DFT results

With PET-MAD-S 1.6 (machine-learned potential), we obtain for Cu$_{2}$NF (space group P$\bar{4}$m2) a shear modulus (Hill average) of 10.88 GPa, a Young's modulus (Hill average) of 31.64 GPa, an elastic constant C11 of 129.4 GPa, an elastic constant C12 of 88.99 GPa, an elastic constant C13 of 95.28 GPa and an elastic constant C33 of 256.0 GPa.
With PBEsol, we obtain for CoGa$_{3}$ (space group P4$_{2}$/mnm) a volume of 15.1 Å³/atom. When CoGa3 (P42/mnm) is measured, the volume is 15.60 Å³/atom (diffraction).
With vdW-DF, we obtain for Mg$_{4}$Ag$_{3}$Au (space group Im$\bar{3}$m) ((001) plane strained biaxially by -0.75%) (remark: doubtful) a density of states within about 0.2 eV of the Fermi level of 0.291 states/eV per atom.
With PBE+D4, we obtain for Bi$_{2}$Sb$_{2}$Se$_{3}$Te$_{3}$ (space group R3m) ((0001) plane strained biaxially by -2%) an energy relative to the unstrained cell of 6.202 meV/atom and a mean in-plane stress, positive in tension of -1.690 GPa.
Calculations on HfSn$_{3}$S$_{7}$Se (space group Pm) (uniaxial strain ∥ [100]: +2%) with SevenNet-0+D3(BJ) (machine-learned potential) yield an energy relative to the unstrained cell of 2.343 meV/atom and a uniaxial stress, positive in tension of 1.683 GPa.
With SCAN, we obtain for a free-standing 2D crystal of tungsten telluride a lowest optical phonon at the zone centre (negative if imaginary) of 124.8 cm⁻¹.
Calculations on HfZrTiTe6 (space group P3m1) (+0.75% biaxial strain in the (0001) plane) with LDA yield a density of states within about 0.2 eV of the Fermi level of 0.388 states/eV per atom.
Calculations on InGa2Al2Sb5 (space group Imm2) with HSE06@PBE yield a computed band gap of 0.74 eV.
Calculations on CuGa5Te8 (space group P-42m) with PBEsol yield an energy of formation of -0.27 eV/atom.
Calculations on AlGaAs$_{2}$ (space group P$\bar{4}$m2) ((001) in-plane biaxial strain of +1.6%, no out-of-plane cell relaxation) with PBEsol (remark: doubtful) yield a mean electronic relative permittivity of 12.41 and a long-wavelength refractive index (mean over directions) of 3.522.
Calculations on CoCuAl (space group F-43m) with PET-OMat-S (machine-learned potential) yield a volume of 14.1 Å³/atom.
With HSE06, we obtain for scandium tantalate (space group Cmmm) a computed band gap of 4.12 eV.
Calculations on magnesium antimonide (space group P$\bar{3}$m1) with PBEsol (remark: without LO-TO splitting) yield a top optical phonon of 246 cm-1.
With PET-OMAD-S (machine-learned potential), we obtain for Zn$_{3}$Al$_{2}$Ge$_{3}$N$_{8}$ (space group Cmm2) ((001) plane strained biaxially by +0.75%) a volume of 11.3 Å³/atom.
Calculations on Mg$_{3}$Zn$_{2}$O$_{5}$ (space group C2/m) (uniaxial strain ∥ [001]: +1.5%) with PBEsol (remark: doubtful) yield a hole mass (harmonic mean over directions) of 0.979 m_e.
With PBEsol, we obtain for cubic strontium fluoride (space group Fm$\bar{3}$m) ((110) in-plane biaxial strain of +1%, no out-of-plane cell relaxation) a static permittivity of 7.8. When unstrained SrF2 (Fm-3m) is measured, the static permittivity is 6.48.
Calculations on Al$_{2}$Au (space group I4/mcm) (at a pressure of 9 GPa) with PET-MAD-S 1.6 (machine-learned potential) yield a volume of 16.2 Å³/atom. As measured, Al2Au (Fm-3m) at ambient pressure has a volume of 18.00 Å³/atom (diffraction).
With PBEsol, we obtain for PbSn (space group I$\bar{4}$m2) a density of states within about 0.2 eV of the Fermi level of 0.586 states/eV per atom and a mean Fermi velocity of 11.53 10⁵ m/s.
With r2SCAN, we obtain for D023 hafnium trialuminide (space group I4/mmm) (at a pressure of 10 GPa) a density of states within about 0.2 eV of the Fermi level of 0.260 states/eV per atom and a melting point of 2285 K. In experiments on HfAl3 (I4/mmm) at ambient pressure, the melting point is 1863 K (assessed phase diagram).
With PBE, we obtain for In$_{2}$GaAlSb$_{4}$ (space group Cm) an energy of formation of -0.12 eV/atom.
Calculations on Ag$_{3}$IBr$_{2}$ (space group P$\bar{3}$m1) with r2SCAN yield a lowest optical phonon at the zone centre (negative if imaginary) of 32.31 cm⁻¹ and a mean electronic relative permittivity of 5.688.
With BLYP, we obtain for NbCo2Al (space group P4/mmm) (remark: doubtful: it includes the strain energy of another functional's geometry) an energy of formation of -0.32 eV/atom.
With PBEsol, we obtain for GaAlNBi (space group Pmm2) a density of states within about 0.2 eV of the Fermi level of 0.349 states/eV per atom.
With PBE+D3, we obtain for mercury oxide (space group P3$_{2}$21) (uniaxial [1$\bar{1}$00] strain of +1.5%, laterally clamped) a computed band gap of 0.66 eV. As measured, unstrained HgO (Pnma) has a band gap of 2.19 eV (powder, photoconductivity).